First-principles data

| Compound | Symmetry | Case | Functional | Remark | Result | lab value |
|---|---|---|---|---|---|---|
| Ta3MoC4 | R-3m | - | HSE03 | - | computed bandgap energy 0.00 eV | - |
| orthorhombic intermetallic Ir$_{3}$Co$_{4}$ | Immm | - | BEEF-vdW | doubtful | mean atomic volume 12.5 A^3/atom | - |
| TiSn3S7Se | R3m | - | HSE06 | - | mean atomic volume 23.2 A^3/atom | - |
| tetragonal intermetallic ScPt$_{6}$Ag | P4/mmm | - | SCAN+rVV10 | - | mean atomic volume 15.1 A^3/atom | - |
| tetragonal SnPb$_{4}$S$_{4}$Te | I4mm | [100] axis strained uniaxially by +0.5% | PBEsol | - | strain energy 0.098 meV atom⁻¹; σ$_{uniaxial}$ (tensile > 0) 0.247 GPa | - |
| orthorhombic Mg$_{2}$VSb$_{3}$ (magnesium vanadium antimonide) | Cmcm | - | r2SCAN | doubtful: a missing or small moment may come from starting with too little spin, or none | density of states N(E) averaged over approximately E$_{F}$ ± 0.4 eV 0.497 states/eV per atom | - |
| tetragonal In$_{2}$Cu$_{2}$NiPdZr$_{2}$ | P-4m2 | - | r2SCAN | - | a-axis length 4.508 angstrom; c-axis lattice parameter 6.477 angstrom; mass density 8.884 g/cc; average distance from each atom to its closest neighbor 2.755 angstrom | - |
| rhombohedral intermetallic TaCo | R-3m | - | r2SCAN | - | density of states N(E) averaged over approximately E$_{F}$ ± 0.2 eV 0.858 states/eV per atom; Fermi-surface average of v$_{F}$ 4.337 10⁵ m/s; spin polarization around the Fermi energy -11.59 %; highest spin magnetic moment among all atomic sites 1.632 μB; ΔE relative to Pnma 392.4 meV atom⁻¹ | - |
| tetragonal FeCa$_{2}$O$_{3}$Cl | P4/nmm | - | r2SCAN | - | density of states N(E) averaged over approximately E$_{F}$ ± 0.4 eV 0.143 states/eV per atom; spin polarization around the Fermi energy -56.01 %; highest spin magnetic moment among all atomic sites 3.944 μB | ordered moment = 3.89 μB (for Fe, at 4 K, by neutron diffraction, on a powder) |
| orthorhombic ZrNbFe$_{2}$P$_{2}$ (zirconium niobium iron phosphide) | Pmn2$_{1}$ | - | PBEsol+DMFT | - | computed bandgap energy 0.00 eV | - |
| orthorhombic SnCdCu$_{2}$Se$_{3}$Te | Ama2 | - | PBEsol | - | ΔE relative to the Cm configuration 5.358 meV atom⁻¹ | - |
| monoclinic intermetallic Fe$_{2}$Pt$_{2}$CoNi$_{2}$ | C2/m | - | PBEsol+DMFT | - | max. long-lived d moment (PM state) 2.430 μB; maximum equal-time d-shell moment 2.714 μB | - |
| hexagonal yttrium monocarbide (YC) | P-6m2 | - | HISS+SOC | - | density of states N(E) averaged over approximately E$_{F}$ ± 0.2 eV 0.311 states/eV per atom; Fermi-surface average of v$_{F}$ 6.188 10⁵ m/s; ΔE relative to Cmcm 477.0 meV atom⁻¹ | - |
| ScTaO4 | P21 | +3% shear strain between [100] and [010] | r2SCAN | - | strain energy 4.463 meV atom⁻¹; tangential stress 4.330 GPa | - |
| orthorhombic Zr$_{4}$N$_{3}$O | Cmmm | - | SevenNet-l3i5 (machine-learned potential) | - | minimum optical phonon frequency ω$_{min}$ at the Γ point (imaginary modes negative) 127.4 cm^-1 | - |
| α-titanium | P6$_{3}$/mmc | under +4.5% shear between [0001] and [11-20] | HSE06 | doubtful: the average over energy may be far from the value at the Fermi level itself, and can even change the other way | density of states N(E) averaged over approximately E$_{F}$ ± 0.2 eV 0.544 states/eV per atom | - |